Formula & Symmetry & System & measured & Functional & Remark & Top optical phonon [cm⁻¹] \\
\hline
ZrFeRhGa & F$\bar{4}$3m, #216 & +1.5% equibiaxial strain in (001), other strain components zero & - & MACE-MPA-0 (machine-learned potential) & without LO-TO splitting & 186 \\
HfTa$_{2}$Ge$_{2}$Si$_{4}$ & C222, #21 & - & - & MACE-MPA-0 (machine-learned potential) & without LO-TO splitting & 355 \\
Ta$_{6}$O & C2/m, #12 & under biaxial strain of +1.2% in the (001) plane & - & DFT-PBEsol & without LO-TO splitting & 649 \\
TiTaPtAl$_{3}$ & Amm2, #38 & - & - & MACE-MPA-0 (machine-learned potential) & without LO-TO splitting & 293 \\
Ti2Cr & Cmcm & - & - & hybrid DFT (HSE06) & without LO-TO splitting & 325 \\
Zn$_{5}$HgS$_{2}$Te$_{4}$ & P3m1, #156 & - & - & PET-OMat-S (machine-learned potential) & without LO-TO splitting & 306 \\
PbCd$_{2}$STe$_{2}$ & P3m1, #156 & - & - & DFT-PBEsol & without LO-TO splitting & 236 \\
FeCu3C6N6 & P-31m & - & - & DFT (r2SCAN) & without LO-TO splitting & 2164 \\
Co$_{2}$GeS$_{4}$ & I$\bar{4}$2m, #121 & - & - & DFT (r2SCAN) & without LO-TO splitting & 373 \\
HfTi2Mo & Immm & - & - & hybrid DFT (HSE06) & without LO-TO splitting & 264 \\
Ta$_{5}$Mo$_{3}$ & P4/mmm, #123 & - & - & DFT-PBEsol & without LO-TO splitting & 235 \\
Nb$_{5}$Ge & Cmmm, #65 & - & - & PET-OMat-S (machine-learned potential) & without LO-TO splitting & 240 \\
K$_{2}$CaTiS$_{4}$ & P2/m, #10 & - & - & BEEF-vdW & without LO-TO splitting & 298 \\
Sr$_{3}$GeO & Pm$\bar{3}$m, #221 & fixed Ca$_{3}$GeO cell & - & rev-vdW-DF2 & without LO-TO splitting & 421 \\
NaAgF2 & P21/m & +2% uniaxial strain along [100] & - & DFT-PBEsol & without LO-TO splitting & 300 \\
Ge3Pb2C3 & Fmm2 & - & - & DFT (r2SCAN) & without LO-TO splitting & 619 \\
Al5P2AsN2 & I-4m2 & at 6 GPa & - & DFT (r2SCAN) & without LO-TO splitting & 652 \\
TiNbCu$_{3}$Al$_{3}$ & P4mm, #99 & - & - & PET-OMAD-S (machine-learned potential) & without LO-TO splitting & 339 \\
Os3As2 & P-3m1 & - & - & DFT-PBEsol & without LO-TO splitting & 274 \\
MoO$_{3}$ & Cc, #9 & - & MoO3 (orthorhombic alpha, Pnma): highest zone-centre phonon = 994 cm⁻¹ (powder, micro-Raman) & hybrid DFT (HSE06) & doubtful; without LO-TO splitting & 1076 \\
Ti2PtS2Se4 & P3m1 & on the lattice of Sn2PtS2Se4 & - & rVV10 & without LO-TO splitting & 284 \\
Ti$_{4}$ZnInC$_{2}$ & P$\bar{6}$m2, #187 & - & - & DFT-PBEsol & without LO-TO splitting & 652 \\
CaSn$_{2}$ & P$\bar{3}$m1, #164 & +4.5% strain along [11$\bar{2}$0], no Poisson relaxation & - & DFT-PBEsol & without LO-TO splitting & 157 \\
Y2C electride & R-3m & -0.8% biaxial strain in the (0001) plane & - & DFT (r2SCAN) & without LO-TO splitting & 410 \\